Simulation summary

Task: estimate the AM05 result for AlCu (#191).
Answer: atomic volume 14.8 Å^3/atom
When AlCu (C2/m) is measured, the volume is 14.03 Å³/atom (diffraction).

Q: What does PET-OMAD-S (machine-learned potential) give for Sc2AlN3 (#164)?
A: The stiffness matrix element C44 is 137.5 GPa, the isotropic Poisson ratio (VRH) is 0.226, the polycrystalline P-wave velocity is 9.853 km/s, the polycrystalline shear wave velocity is 5.859 km/s and the Debye temperature derived from elastic moduli is 890.7 K.

Q: What does DFT (PBEsol) give for WMoPt2 (#47)?
A: The intrinsic resistivity at 300 K is 23.6 uOhm cm.

Task: estimate the PET-OMAD-S (machine-learned potential) result for MoRu2Al (#123) (remark: without LO-TO splitting).
Answer: top zone-centre optical mode 362 cm⁻¹

Q: What does r2SCAN meta-GGA give for MAX-phase Hf2AlC?
A: The crystal density is 9.934 g/cm3, the average nearest-neighbour interatomic distance is 2.446 Å, the unit cell dimension a is 3.264 Å, the c-axis length is 14.35 Å and the mean Hf-site bond distance (CN = 3) is 2.260 Å.
As measured, it has a density of 9.94 g/cm³ (theoretical density from lattice parameters) and a = 3.28, c = 14.36 Å.

Task: estimate the DFT-LDA result for Sc2ZnC (#194) (remark: doubtful: it includes the strain energy of another functional's geometry).
Answer: formation enthalpy -0.35 eV per atom

Task: estimate the DFT (PBEsol) result for CsRbTeF6 (#143) ((0001) biaxial strain, ε = -0.5%) (remark: without LO-TO splitting).
Answer: top zone-centre optical mode 505 cm⁻¹

Task: estimate the HSE06 hybrid DFT result for Sr3Sc4O9 (#148).
Answer: calculated energy band gap 5.27 eV

Q: What does HSE06 hybrid DFT give for stannite Cu2CdSiTe4?
A: The crystal density is 5.713 g/cm3, the average nearest-neighbour interatomic distance is 2.592 Å, the unit cell dimension a is 6.163 Å, the c-axis length is 11.91 Å and the average distance d_avg from Te to the 4 nearest atoms is 2.645 Å.
Experimentally, it has a density of 5.86 g/cm³ (stannite, 300 K, X-ray) and a = 6.11, c = 11.811 Å (stannite, 300 K).

Task: estimate the rVV10 result for Zr2PbGeS6Se2 (#8).
Answer: bulk modulus B 27 GPa

Task: estimate the PET-MAD-S 1.6 (machine-learned potential) result for Ni2B (#140) (under an applied pressure of 4.5 GPa).
Answer: lowest zone-center optical phonon frequency (negative if imaginary) 138.5 cm⁻¹

Task: estimate the r²SCAN-L result for antifluorite Li2O ((110) biaxial strain, ε = +0.8%) (remark: doubtful: the result may have an error that comes from the set-up or the analysis).
Answer: mean biaxial stress (tension positive) 2.181 GPa

Task: estimate the DFT (PBEsol) result for BaAl2PtSi (I4mm) (on the lattice of BaMg2PtSi).
Answer: density of states N(E) averaged over approximately EF ± 0.2 eV 0.470 states/eV per atom, isotropically averaged Drude plasma energy 4.339 eV, Drude plasma frequency for light polarized in the basal plane 4.640 eV, bare c-axis plasma frequency ωp,c 3.663 eV, ρ0λ averaged over transport directions 15.81 10⁻¹⁶ Ω m² and basal-plane ρλ 13.68 10⁻¹⁶ Ω m²

Q: What does GFN1-xTB (tight binding) give for GaAl2BP4 (#156) ((0001) biaxial strain, ε = +0.5%)?
A: The strain energy per atom is 0.535 meV per atom and the mean biaxial stress (tension positive) is 0.878 GPa.

Q: What does DFT-LDA give for SnPbTi2O6 (#99) (remark: doubtful: it relaxed to a cell whose proportions differ from the given one's by over 8%)?
A: The formation enthalpy is -2.68 eV per atom.

Task: estimate the DFT-LDA result for Al5P4Sb (I-4).
Answer: calculated energy band gap 1.35 eV

Q: What does r²SCAN+D3(BJ) give for WVGe (#129)?
A: The density of states N(E) averaged over approximately EF ± 0.4 eV is 0.675 states/eV per atom.

Q: What does DSH give for CdInGaSe2Te2 (#5) (uniaxially strained by -2.4% along [001])?
A: The calculated energy band gap is 2.03 eV.

Task: estimate the MACE-MPA-0 (machine-learned potential) result for Sr2YSbO6 (#12).
Answer: formation enthalpy -2.84 eV per atom

Task: estimate the optB88-vdW result for Ru2Ni2GeSi (P4mm).
Answer: net spin moment 0.24 μB/atom

Task: estimate the GW (G0W0@r²SCAN) result for As4Se3Te3 (Cm) (-3% biaxial strain in the (100) plane).
Answer: calculated smallest direct gap 0.791 eV

Task: estimate the r2SCAN meta-GGA result for CuCdInS3 (Cm) (remark: doubtful: the gap is so narrow that the bands may be inverted).
Answer: CBM effective mass 0.08 m0

Task: estimate the HSE06 hybrid DFT result for CsK4ClI4 (#71).
Answer: formation enthalpy -1.76 eV per atom

Q: What does PET-MAD-S 1.6 (machine-learned potential) give for NaLiGeF6 (P312)?
A: The formation enthalpy is -2.97 eV per atom.

Task: estimate the LAK result for Pb2FeWO6 (#225).
Answer: density of states N(E) averaged over approximately EF ± 0.2 eV 0.197 states/eV per atom, spin polarization around the Fermi energy -100 % and maximum site-projected spin moment 3.924 μB

Task: estimate the DFT-LDA result for SnSTe (P3m1).
Answer: formation enthalpy -0.23 eV per atom

Q: What does DFT (PBEsol) give for Mg2SiGeP4 (#82)?
A: The bulk modulus B is 72 GPa.

Task: estimate the DFT (PBEsol) result for BiO2 (#15) (remark: doubtful: two programs disagree under PBEsol).
Answer: mean κ_lat (T = 300 K) 3.426 W/m·K and orientation-averaged phonon thermal conductivity at 300 K for isotopically pure material 3.427 W/m·K

Q: What does DFT (PBEsol) give for La2O3 (#148) (remark: without LO-TO splitting)?
A: The top zone-centre optical mode is 539 cm⁻¹.
Experiment gives La2O3 (P-3m1) a highest zone-centre phonon of 408 cm⁻¹ (single crystal, Raman spectroscopy).

Task: estimate the DFT (PBEsol) result for CuIn5 (#123) (cell parameters taken from AuIn5) (remark: without LO-TO splitting).
Answer: top zone-centre optical mode 112 cm⁻¹

Task: estimate the DFT (PBEsol) result for RbNaMgO2 (C2/c).
Answer: total (electronic + ionic) dielectric constant 12.9

Q: What does DFT (PBEsol) give for Sr6ZrO8 (#225) (uniaxially strained by +1.5% along [111]) (remark: without LO-TO splitting)?
A: The top zone-centre optical mode is 561 cm⁻¹.